DFT results

cubic IrSbSe (space group P2<sub>1</sub>3, #198) (same cell size and shape as IrSbS) was studied in mTASK, where its calculated E<sub>gap</sub> equals 1.7 eV.
ZnSiPSb (space group Cc) (+1.5% biaxial strain in the (001) plane) was studied in r2SCAN (remark: doubtful), where its static dielectric constant κ equals 14.
Within r2SCAN+D3(BJ), VZr2Se2S4 (space group C2/m) is found to have a net magnetic moment μ of 0.1 μB/atom.
RaSrMgMoO6 (space group F-43m) was studied in PBEsol (remark: without LO-TO splitting), where its highest optical phonon frequency at Γ equals 781 cm^-1.
BaSrAuGa (space group R3m) was studied in r2SCAN+rVV10, where its E<sub>form</sub> equals -0.6 eV atom⁻¹.
Within PET-OMAD-S+D3(BJ) (machine-learned potential), delafossite YCuO<sub>2</sub> (space group R-3m, #166) (+0.8% (0001) biaxial strain) is found to have a κ<sub>l</sub>,avg (300 K) of 15.54 W/(m·K), a lattice thermal conductivity perpendicular to the c axis at room temperature of 14.68 W/(m·K), a phonon thermal conductivity along the c-axis at room temperature of 17.26 W/(m·K) and a direction-averaged lattice contribution to the thermal conductivity at room temperature with every element isotopically pure of 15.68 W/(m·K).
Within PET-MAD-S 1.6 (machine-learned potential), trigonal RaCd<sub>2</sub>Sb<sub>2</sub> (space group P-3m1, #164) (same cell size and shape as RaCd<sub>2</sub>As<sub>2</sub>) (remark: without LO-TO splitting) is found to have a highest optical phonon frequency at Γ of 174 cm^-1.
Within SCAN+rVV10, trigonal Rb<sub>2</sub>LuScS<sub>4</sub> (space group P-3m1, #164) is found to have a cell volume per atom of 25 Å³/atom.
monoclinic InGa<sub>3</sub>AsSb<sub>3</sub> (space group Cm, #8) (pressure: 6 GPa) was studied in r2SCAN, where its unit-cell edge length a equals 6.102 angstrom, its unit cell dimension b equals 5.346 angstrom, its lattice parameter c equals 10.54 angstrom, its volumetric mass density equals 7.388 g/cm3, its mean nearest-neighbor separation equals 2.708 angstrom and its minimum distance from Ga to its nearest neighbors equals 2.593 angstrom.
Within OFR2, rhombohedral NaSnS<sub>2</sub> (space group R-3m, #166) is found to have a DOS near E<sub>F</sub> (about ±0.2 eV) of 0.525 states/eV per atom and an average Fermi velocity of 3.462 10⁵ m/s.
Within PET-OMAD-S (machine-learned potential), cubic MgRuPdIn (space group F-43m, #216) (-1.6% (111) biaxial strain) is found to have a lowest optical-branch frequency at the BZ center (negative for an imaginary mode) of 153.3 cm^-1.
tetragonal LaY<sub>4</sub> (space group I4/m, #87) was studied in r2SCAN (remark: doubtful), where its basal-plane ρ<sub>e</sub>-ph at room temperature equals 235.5 μΩ·cm, its 300 K lattice-scattering resistivity along c equals 147.5 μΩ·cm, its λ<sub>ep</sub> equals 1.388 and its mean free path of electrons at room temperature equals 0.909 nm.
tetragonal SrAl<sub>2</sub>S<sub>4</sub> (strontium thioaluminate) (space group I422, #97) was studied in r2SCAN+D3(BJ)-ATM, where its cell volume per atom equals 23 Å³/atom.
hexagonal Pt<sub>3</sub>In (space group P6<sub>3</sub>/mmc, #194) was studied in PBEsol, where its bulk resistivity at room temperature equals 31 μΩ·cm.
CsAgHgSe2 (space group I-4m2) was studied in PBEsol+D3(BJ), where its electron effective mass equals 0.08 m0.
trigonal CaAl<sub>2</sub>Si<sub>2</sub>O<sub>8</sub> (CAS2) (space group P-3, #147) was studied in PBEsol, where its cell volume per atom equals 13 Å³/atom. In experiments on CaAl2Si2O8 (P-1), the volume is 12.87 Å³/atom (diffraction).
Within PET-OMat-S (machine-learned potential), rhombohedral CdZr<sub>2</sub>N (space group R-3m, #166) is found to have an elastic stiffness c44 of 52.63 GPa, a VRH Poisson's ratio of 0.267, an isotropic aggregate V<sub>P</sub> of 5.067 km/s, a polycrystalline transverse sound velocity of 2.856 km/s and a Debye temperature (elastic) of 363.2 K.
Within PBEsol, cubic Ba<sub>2</sub>TaMnO<sub>6</sub> (space group Fm-3m, #225) (remark: not the ground state) is found to have a DOS near E<sub>F</sub> (about ±0.2 eV) of 0.183 states/eV per atom, a spin polarization P close to the Fermi level of 95.87 % and a largest atomic spin magnetic moment of 3.412 μ_B.
Within PBEsol, tetragonal Mg<sub>2</sub>CuInSe<sub>4</sub> (space group I-42m, #121) is found to have a Debye temperature (elastic) of 227.5 K.
Within LDA, hexagonal KAgTe (space group P-62m, #189) is found to have a DOS near E<sub>F</sub> (about ±0.4 eV) of 0.178 states/eV per atom.
Within r2SCAN, rhombohedral MgSc<sub>2</sub>O<sub>4</sub> (space group R3m, #160) is found to have a calculated E<sub>gap</sub> of 4.6 eV.
monoclinic Ba<sub>2</sub>MgB<sub>2</sub>S<sub>6</sub> (space group C2/m, #12) was studied in r2SCAN, where its average distance from Ba to its 9 nearest neighbors equals 3.312 angstrom.
Within r2SCAN+SOC, monoclinic CaYZn (space group Cm, #8) is found to have a DOS near E<sub>F</sub> (about ±0.4 eV) of 0.840 states/eV per atom.
Within PET-MAD-S 1.6+D3(BJ) (machine-learned potential), orthorhombic In<sub>2</sub>SSe<sub>2</sub> (space group Imm2, #44) is found to have a Voigt–Reuss–Hill shear modulus of 14.43 GPa, a VRH Young's modulus of 36.82 GPa, a VRH Poisson's ratio of 0.276, an isotropic aggregate V<sub>P</sub> of 3.059 km/s, a polycrystalline transverse sound velocity of 1.701 km/s and a Debye temperature (elastic) of 185.8 K.
Within r2SCAN, Na4H4TeSSe2 (space group Cm) is found to have a volumetric mass density of 2.836 g/cm3, a mean nearest-neighbor separation of 1.906 angstrom, a unit-cell edge length a of 8.269 angstrom, a unit cell dimension b of 9.550 angstrom, a lattice parameter c of 6.894 angstrom and an angle β between the conventional lattice vectors a and c of 117.2 °.
Within LDA, skippenite (Bi<sub>2</sub>Se<sub>2</sub>Te) (+1.5% (0001) biaxial strain) is found to have a cell volume per atom of 29 Å³/atom. When unstrained Bi2Se2Te (R-3m) is measured, the volume is 29.43 Å³/atom (diffraction).
Within r2SCAN+rVV10, rhombohedral ordered Mg<sub>0.5</sub>Zn<sub>0.5</sub>S (space group R3m, #160) (same cell size and shape as MgZnSe<sub>2</sub>) is found to have a calculated direct gap E<sub>g</sub>,dir of 2.355 eV.
Within LAK, tetragonal MgLuNS (space group P4/mmm, #123) (same cell size and shape as MgScNS) is found to have a calculated direct gap E<sub>g</sub>,dir of 1.417 eV.
orthorhombic PNO (space group I2<sub>1</sub>2<sub>1</sub>2<sub>1</sub>, #24) (uniaxially strained by -1.6% along [100]) was studied in PBEsol, where its static dielectric constant κ equals 6.
Heusler Fe<sub>2</sub>GaV was studied in HSE06, where its calculated direct gap E<sub>g</sub>,dir equals 1.830 eV.
rhombohedral LiInSn<sub>2</sub>O<sub>6</sub> (space group R3, #146) was studied in r2SCAN, where its calculated direct gap E<sub>g</sub>,dir equals 2.465 eV.
Within PET-OMat-S (machine-learned potential), Zr2NbMoN4 (space group Pmm2) is found to have an E<sub>form</sub> of -1.2 eV atom⁻¹.